Computed values

Compound; Space group; System; Theory; Result; experiment
Th3CoBe2Al3; P-62m; -; DFT-r2SCAN; ρ(300 K) for 8 nm × 8 nm wire from r2SCAN 76.4 μΩ cm; -
CaLiCl3; R-3c; -; self-consistent phonons (a learned potential corrected by PBEsol, on DFT's structure as the potential relaxed it when warm); "dynamical stabilization temperature (SCPH, PBEsol-corrected potential) 790 K; static frequency of the softest cell-doubling phonon at 300 K (SCPH, PBEsol-corrected potential) -32 1/cm; static SCPH frequency of the lowest Γ-point optical mode at 300 K with a PBEsol-corrected potential -36 1/cm; minimum static SCPH frequency in the superlattice at 300 K with a PBEsol-corrected potential -36 1/cm; volume per atom at 300 K (SCPH, PBEsol-corrected ML potential) 24.67 Å3/atom; σ^A(300 K) from SCPH with the geometry optimized by a PBEsol-corrected ML potential 0.48"; -
TiO5S; P21/c; -; r²SCAN+rVV10; mean atomic volume 12 Å3/atom; TiO5S (Pnma): volume = 12.95 Å³/atom (298 K, diffraction)
Pd4SiP; P4/mmm; wavelength: 532, thickness: 10; DFT-PBEsol; "lowest plasma energy ħω_p over all polarisations 5.47 eV; optical reflectance for 532 nm light 50 %; negative of the ratio of the real to the imaginary part of the permittivity at 532 nm 0.39; lightness L* 77; CIELAB a* 0.00; CIELAB yellow-blue coordinate b* 17"; -